When Pb3WO6 [C2/m] is calculated with DFT (PBEsol), the volume per atom is 15.2 A^3/atom.
As measured, HgTe (F-43m) has a volume of 33.70 Å³/atom (diffraction). When HgTe [F-43m] is calculated with Stillinger-Weber (force field), the volume per atom is 33.7 A^3/atom.
Experimentally, CdCO3 (R-3c) has a volume of 11.39 Å³/atom (diffraction). We ran DFT (r2SCAN) on otavite (CdCO3) [R-3c] and found that its volume per atom is 11.6 A^3/atom.
Measurements on AlTaO4 (C2/m) find a volume of 11.73 Å³/atom (diffraction). When AlTaO₄ (aluminum orthotantalate) [F4̄3m] is calculated with PET-OMat-S (machine-learned potential), the volume per atom is 24.2 A^3/atom.
When Hf₂ZrTiO₈ [Cmm2] (+2.4% (001) biaxial strain) is calculated with r2SCAN+rVV10, the volume per atom is 12.4 A^3/atom.
We ran hybrid DFT (HSE06) on CaMgZn [I4mm] (remark: doubtful: it relaxed to a cell whose proportions differ from the given one's by over 8%) and found that its volume per atom is 24.6 A^3/atom.
We ran DFT (r2SCAN) on Mg3Au2Zn [P4/mmm] and found that its volume per atom is 17.5 A^3/atom.
When BeMgSi₂As₄ [I4̄2m] is calculated with DFT (r2SCAN), the volume per atom is 21.0 A^3/atom.
We ran r2SCAN+rVV10 on WTlOIBr3 [Cm] and found that its volume per atom is 27.2 A^3/atom.
When Ti2TaZrN4 [I4/mmm] is calculated with mBEEF, the volume per atom is 10.4 A^3/atom.
When CdI2-type hafnium(IV) sulfide is calculated with rev-vdW-DF2, the volume per atom is 22.0 A^3/atom.
We ran hybrid DFT (HSE06) on CoNiB2 [Pmn21] and found that its volume per atom is 7.7 A^3/atom.
When NaIn₂GaI₄ [P2/m] (uniaxial [001] strain of +1.5%) is calculated with TM (remark: doubtful: the differences between the cells may be largely numerical noise or rounding), the volume per atom is 36.7 A^3/atom.
We ran r2SCAN+D3(BJ) on WSTe [R3m] and found that its volume per atom is 21.6 A^3/atom.
When AlB2-type ScZn₂ is calculated with DFT (r2SCAN), the volume per atom is 17.1 A^3/atom.
We ran DFT (r2SCAN) on TaV₂C₂ [R3̄m] and found that its volume per atom is 11.1 A^3/atom.